Within GGA-PBEsol, the (100) face of LaSc<sub>2</sub>Ga<sub>4</sub> (Immm, No. 71) (film 8.1 angstroms in thickness) is found to have a calculated band gap of 0.0 eV.

Rb<sub>2</sub>CdF<sub>4</sub> (I4/mmm, No. 139) was studied in r²SCAN, where its calculated band gap equals 4.6 eV.

VFe<sub>2</sub>Pt<sub>9</sub> (P4/mmm, No. 123) was studied in PBEsol+DMFT, where its calculated band gap equals 0.0 eV.

The (010) face of In<sub>2</sub>PSb (P2<sub>1</sub>/m, No. 11) (film 11.0 angstroms in thickness) was studied in HSE, where its calculated band gap equals 0.0 eV.

BeZn<sub>2</sub>Te<sub>3</sub> (P3m1, No. 156) was studied in PBE0+SOC, where its calculated band gap equals 3.0 eV.

Within HSEsol, Hf<sub>2</sub>Zr<sub>4</sub>Pt<sub>3</sub>AuNi<sub>2</sub>Al<sub>6</sub> (Cm, No. 8) is found to have a calculated band gap of 0.0 eV.

A two-dimensional (2D) nanosheet of Sb₂SSeTe (C2/m, no. 12) (1 ML) was studied in DFT-LDA, where its calculated band gap equals 0.4 eV.

Within HSE, the (010) face of Y<sub>2</sub>NiGe<sub>6</sub> (Amm2, No. 38) (film 4.0 angstroms in thickness) is found to have a calculated band gap of 0.0 eV.

The (100) face of SnTe<sub>3</sub> (P4/nmm, No. 129) (film 8.8 angstroms in thickness) was studied in r²SCAN, where its calculated band gap equals 0.0 eV.

The (10-11) face of V<sub>2</sub>S<sub>3</sub> (R-3c, No. 167) (film 4.6 angstroms in thickness) was studied in HSE (remark: doubtful), where its calculated band gap equals 1.0 eV.

The (100) face of Sn<sub>2</sub>Si<sub>5</sub> (C2/m, No. 12) (hydrogen-terminated film, 16.4 Å thick) was studied in GGA-PBEsol, where its calculated band gap equals 0.2 eV.

Within HISS, the (100) face of Sc<sub>5</sub>SbTe<sub>4</sub> (I4/m, No. 87) (film 9.2 angstroms in thickness) is found to have a calculated band gap of 0.0 eV.

CaPdMnGe<sub>2</sub> (I-4m2, No. 119) was studied in HSE, where its calculated band gap equals 0.0 eV.

Within HSE12+SOC, CaLa2Ir (R-3m) is found to have a calculated band gap of 0.0 eV.

The (100) facet of AlIr₂HfSr (I4̄m2, no. 119) (12.7 Å thick) was studied in HSE, where its calculated band gap equals 0.0 eV.

Experimentally, InS (orthorhombic, Pnnm) has a band gap of 1.9 eV. Within evGW0@PBEsol, InS (R-3m) is found to have a calculated band gap of 1.7 eV.

Within rVV10, HfMo<sub>2</sub>Ti<sub>2</sub>S<sub>5</sub>Se<sub>5</sub> (Cm, No. 8) is found to have a calculated band gap of 0.0 eV.

Within DFT-LDA, the (11-20) face of Zr<sub>4</sub>CuC<sub>2</sub>N (R-3m, No. 166) (film 4.9 angstroms in thickness) is found to have a calculated band gap of 0.0 eV.

Ta3Ni2 (I4/mmm) was studied in HSE, where its calculated band gap equals 0.0 eV.

Ba<sub>2</sub>La<sub>2</sub>CoTe<sub>2</sub>O<sub>12</sub> (R-3, No. 148) was studied in B3PW91, where its calculated band gap equals 4.3 eV.

Within PBEsol+D3, GaAlSe3 (Cmc21) is found to have a calculated band gap of 1.8 eV.

chalcopyrite BeSiAs<sub>2</sub> was studied in r2SCAN+D4, where its calculated band gap equals 1.3 eV.

Experiment gives BaSF (C2/m) a band gap of 2.7 eV (optical reflectance). Within HSE, BaSF (C2/m, No. 12) is found to have a calculated band gap of 3.7 eV.

MgCdZn<sub>2</sub>Se<sub>2</sub>S<sub>2</sub> (Cm, No. 8) was studied in HSE, where its calculated band gap equals 2.3 eV.

The (100) surface of BaMgBiH (P4/nmm) (9.4 Å film) was studied in DFT-LDA, where its calculated band gap equals 1.0 eV.

In the lab, CuAl0.5Ga0.5O2 (alloy, R-3m) shows a band gap of 2.84 eV (optical absorption). Within SOGGA, Cu<sub>2</sub>AlGaO<sub>4</sub> (P2/m, No. 10) is found to have a calculated band gap of 1.4 eV.

Sr<sub>2</sub>Pd<sub>4</sub>BiSb (C2/c, No. 15) was studied in HSE, where its calculated band gap equals 0.0 eV.

Within HISS, the (100) face of Mg<sub>5</sub>HfAu<sub>6</sub> (C2/m, No. 12) (film 7.0 angstroms in thickness) is found to have a calculated band gap of 0.0 eV.

Within BEEF-vdW, Ag<sub>2</sub>TlInS<sub>4</sub> (I-4, No. 82) is found to have a calculated band gap of 0.0 eV.

Within r²SCAN, the (100) face of Sr<sub>2</sub>Ca<sub>2</sub>Bi<sub>2</sub>S (I4/mmm, No. 139) (film 5.2 angstroms in thickness) is found to have a calculated band gap of 1.4 eV.

The (001) surface of FeSeS (P213) (5.5 Å film) was studied in HSE, where its calculated band gap equals 2.7 eV.

Within HISS, the (010) face of AgTeSe<sub>4</sub> (P2/c, No. 13) (film 7.9 angstroms in thickness) is found to have a calculated band gap of 0.0 eV.